Simulation summary

[r2SCAN] La3Zn4In4 (space group Immm): volume = 24.3 Å³ per atom
[r²SCAN+U] NpPtNi2O8 (space group No. 65): volume = 11.2 Å³ per atom
[r²SCAN+U] CoCaF5 (space group No. 12): volume = 14.5 Å³ per atom
[r²SCAN+rVV10] BaSrPbBr6 (space group P-31c): volume = 39.0 Å³ per atom
[r2SCAN] LaMgZn2Si2 (space group P-3m1): volume = 19.1 Å³ per atom
[r2SCAN] Pd15PtSn4 (space group P4/mmm): volume = 15.8 Å³ per atom
[r2SCAN] La2TaS6 (space group P21/c): volume = 23.4 Å³ per atom
[r²SCAN+rVV10] La2Br5 (space group No. 11): volume = 32.0 Å³ per atom [observed: volume = 32.13 Å³/atom (diffraction)]
[r2SCAN] InNiSe2 (space group No. 9): volume = 24.0 Å³ per atom
[r²SCAN+U] MgFe2O4 (space group Imma): volume = 10.5 Å³ per atom [observed: MgFe2O4 (P4122): volume = 9.98 Å³/atom (diffraction)]
[r²SCAN+rVV10] CrV2S6 (space group P2/c): volume = 18.2 Å³ per atom
[r2SCAN] titanium diphosphide (space group No. 140): volume = 15.1 Å³ per atom